Computed values

Crystal, Symmetry, System, measured, Theory, Remark, Result
CaAs2O6, P-31m, -, -, DFT-r2SCAN, -, bulk modulus 136 GPa
CsLaO2, R-3m, -, -, DFT-PBEsol, -, electron effective mass 0.52 m_e
IrV8, I4/mmm, -, -, rev-vdW-DF2, doubtful: it includes the strain energy of another functional's geometry, formation energy -0.23 eV/atom
InZr2B2, Cmmm, -, -, DFT-HSE06, -, bulk modulus 120 GPa
IrTlCs2Cl6, Fm-3m, -, -, DFT-r2SCAN, -, lowest optical phonon at the zone centre (negative if imaginary) 31.93 cm⁻¹
monoclinic gallia, -, "biaxial ε∥ = +3%, (010) plane", "unstrained Ga2O3 (C2/m): volume = 10.44 Å³/atom (273 K, diffraction)", DFT-r2SCAN, -, volume 11.0 Å³/atom
Sc2Sr3O6, I4/mmm, -, -, SevenNet-l3i5 (machine-learned potential), -, elastic constant C44 44.60 GPa; Poisson's ratio (Hill average) 0.294; longitudinal speed of sound in a polycrystal 6.092 km/s; transverse speed of sound in a polycrystal 3.289 km/s; elastic Debye temperature 438.9 K
Zn3Mg3S4Se2, P4mm, -, -, PET-OMat-S (machine-learned potential), without LO-TO splitting, highest zone-center phonon 321 cm-1
BaCdOSe, P63mc, -0.75% biaxial strain in the (0001) plane, -, DFT-HSE06, -, calculated smallest direct gap 2.656 eV
Ga3CuAs2Te2, P-4m2, "biaxial ε∥ = +0.5%, (110) plane", -, DFT-r2SCAN, -, strain normal to the (110) plane -0.478 %
HgZn4S5, I-4m2, -, -, SCAN+rVV10, -, volume 20.4 Å³/atom
Mo2ZrHfN4, P2/m, -, -, AM05, -, calculated band gap 0.00 eV
Co3WSi4, R3, -, -, DFT-HSE06, -, lowest optical phonon at the zone centre (negative if imaginary) 162.0 cm⁻¹
GeHf3O8, P2/m, -, -, TM, -, volume 11.7 Å³/atom
Zr3ZnN4, I4/mmm, same cell size and shape as MgZr3N4, -, DFT-HSE06, -, calculated band gap 0.00 eV
ordered InSb0.5P0.5, P-4m2, -, -, DFT-HSE06, -, calculated band gap 0.38 eV
TiGe3N4O2, P1, -, -, DFT-PBEsol, doubtful, electron effective mass 3.75 m_e
AlRh2Ti, Fm-3m, -, -, PBEsol+DMFT, -, largest lasting moment of a d shell in the paramagnet 0.101 μB; largest instantaneous moment of a d shell 1.521 μB; mass enhancement of the quasiparticles 1.152
MoHfTiC3, Imm2, -, -, DFT-HSE06, -, calculated band gap 0.00 eV
Ga2Cu2La, I4/mmm, -, -, DFT-PBEsol, -, density of states within about 0.2 eV of the Fermi level 0.588 states/eV per atom; elastic constant C11 170.7 GPa; elastic constant C12 41.23 GPa; elastic constant C13 78.95 GPa; elastic constant C33 122.4 GPa; elastic constant C44 -2.85 GPa
Na2AgF3, Immm, -, -, SevenNet-l3i5+D3(BJ) (machine-learned potential), -, shear modulus (Hill average) 19.41 GPa; Young's modulus (Hill average) 51.89 GPa; Poisson's ratio (Hill average) 0.337; longitudinal speed of sound in a polycrystal 4.274 km/s; transverse speed of sound in a polycrystal 2.120 km/s; elastic Debye temperature 297.4 K
ZrRuZn2, P4/mmm, -, -, PET-OMat-S (machine-learned potential), -, shear modulus (Hill average) 41.12 GPa; Young's modulus (Hill average) 111.9 GPa; elastic constant C11 182.3 GPa; elastic constant C12 156.9 GPa; elastic constant C13 90.50 GPa; elastic constant C33 175.4 GPa
tetragonal zirconium oxide sulfide, P4/nmm, -, -, DFT-PBEsol, without LO-TO splitting, highest zone-center phonon 568 cm-1
Al2GaY3N6, P3m1, -, -, MACE-MPA-0 (machine-learned potential), -, lowest optical phonon at the zone centre (negative if imaginary) 32.70 cm⁻¹